Calculated properties

Be [P63/mmc] | DFT (r2SCAN) | magnetic moment 0.00 μB/atom
rhombohedral CaZn25OS25 [R3] | DFT (r2SCAN) | magnetic moment 0.00 μB/atom
monoclinic BaGa2SiTe6(110) slab [C2/c] | r2SCAN+rVV10 | surface energy 0.24 J/m2
tetragonal RbPt2Ge2 [I4/mmm] | DFT (PBE) | formation energy -0.43 eV/atom
Na-doped SnSe (10^20.4 cm⁻³) grown at 500 °C with an anion share of 1 | VASP (PBEsol with hybrid band edges) | log10 of the holes per cm³ 20.40 | acceptor level 0.00163 eV | supersaturation 0.149 eV
cubic ThRh3(110) slab [Pm-3m] | DFT (PBE) | surface energy 1.74 J/m2
rhombohedral CsHg [R-3m] | PBEsol, harmonic | lowest optical phonon at Γ (negative if imaginary) by PBEsol 31 cm⁻¹ | highest phonon at Γ without the LO shift by PBEsol 72 cm⁻¹ | lowest phonon among the waves that double the cell (negative if imaginary) by PBEsol 5 cm⁻¹ | most imaginary phonon (negative, or 0 if there is none) by PBEsol 0 cm⁻¹ | top of the phonon spectrum by PBEsol 76 cm⁻¹ | mean phonon frequency by PBEsol 43 cm⁻¹
rhombohedral lithium hexafluorobismuthate(01-12) slab [R-3] | r2SCAN+rVV10 | semilocal ionisation energy 11.08 eV | semilocal electron affinity 7.40 eV
tetragonal Li2Ca2Ta3O10 [I4/mmm] | DFT (r2SCAN) | volume 12.0 Å³/atom [experiment: volume = 11.85 Å³/atom (diffraction)]
monoclinic SrCeCu2O4 [C2/c] | hybrid DFT (HSE06) | calculated least direct gap 2.74 eV
tetragonal BaIr2B2 [I4/mmm] | r2SCAN+rVV10 | volume 17.5 Å³/atom
tetragonal Sr2Sb [I4/mmm] | DFT (r2SCAN) | volume 37.8 Å³/atom [experiment: volume = 36.29 Å³/atom (diffraction)]
RbAcS2 [R-3m] | DFT (r2SCAN) | volume 33.1 Å³/atom
cubic LiPtGa2(111) slab [Fm-3m] | DFT (PBE) | work function 3.44 eV
Rb2MoO4 [P21/c] | DFT (r2SCAN) | density 3.83 g/cm³ | energy above competing phases 5 meV/atom | cohesive energy 4.91 eV/atom [experiment: Rb2MoO4 (I, monoclinic, C2/m): density = 3.877 g/cm³ (X-ray powder diffraction)]
tetragonal LaCo2As2 [I4/mmm], NM calculation | DFT (r2SCAN) | formation energy -0.70 eV/atom
RhIr2Te4Se2 [C2/m] | DFT (PBEsol) | magnetic moment 0.00 μB/atom
S-doped CuI (10^16 cm⁻³) grown at 350 °C with an anion share of 0.7 | VASP (PBEsol with hybrid band edges) | log10 of the holes per cm³ 19.07 | acceptor level 0.327 eV | log10 of the compensating charge per cm³ 18.17 | log10 of the solubility per cm³ 18.22 | supersaturation -0.140 eV
cubic cerium monocarbide [Fm-3m] | r2SCAN+rVV10 | density 7.28 g/cm³ | energy above competing phases 119 meV/atom | cohesive energy 6.23 eV/atom | states at Fermi level 0.58 per eV per atom [experiment: CeC (phase not stated): density = 7.483 g/cm³ (X-ray)]
tetragonal K2HgCl2F2 [I4/mmm] | evGW0 from PBE | least direct gap by evGW0 6.04 eV
Sn in Si(001) at +2% strain under Cl at Δμ = −0.06 eV | Our DFT code (LDA) | surface energy 0.377 J/m² | distance to a phase boundary 0.97 eV | segregation energy -0.108 eV
bcc niobium(310) slab | DFT (PBE) | surface energy 2.29 J/m2 [experiment: Nb (Im-3m): mean surface energy = 2.1 J/m² (high temperature, near melting point)]
zinc blende beryllium sulfide | DFT (r2SCAN) | density 2.36 g/cm³ | energy above competing phases -1230 meV/atom [experiment: density = 2.36 g/cm³ (ZnS type)]
orthorhombic VAlB [Cmcm], compare: mixture | BEEF-vdW | formation energy in BEEF-vdW -0.536 eV per atom | spread of the formation energy over BEEF-vdW's ensemble 0.072 eV per atom | spread of the energy above the mixture of its competing phases 14 meV per atom | share of the ensemble in which it lies below the mixture of its competing phases 0.0 %
tetragonal TiGeAs(111) slab [P4/nmm] | DFT (r2SCAN) | surface energy 1.07 J/m2
triclinic In3SnBr5(010) slab [P-1] | r2SCAN+rVV10 | surface energy 0.19 J/m2
tetragonal ThZrSb(001) slab [I4/mmm] | RPBE | adsorption energy of C by RPBE 2.86 eV
tetragonal ZnGa8As9(332) slab [I-4m2] | DFT (r2SCAN) | surface energy 0.73 J/m2
rhombohedral Na2Bi3Te6(0001) slab [R-3m] | DFT (r2SCAN) | surface energy 0.08 J/m2
trigonal cobalt disulfide(0001) slab [P-3m1], NM calculation | DFT (PBE) | work function 5.97 eV
NiGe2Te2Se2 [R-3m] | DFT (r2SCAN) | density 6.11 g/cm³ | cohesive energy 3.34 eV/atom | states at Fermi level 0.398 per eV per atom
cubic Pd7Sb(111) slab [Fm-3m] | RPBE | energy of CH4's fragments side by side in RPBE 0.62 eV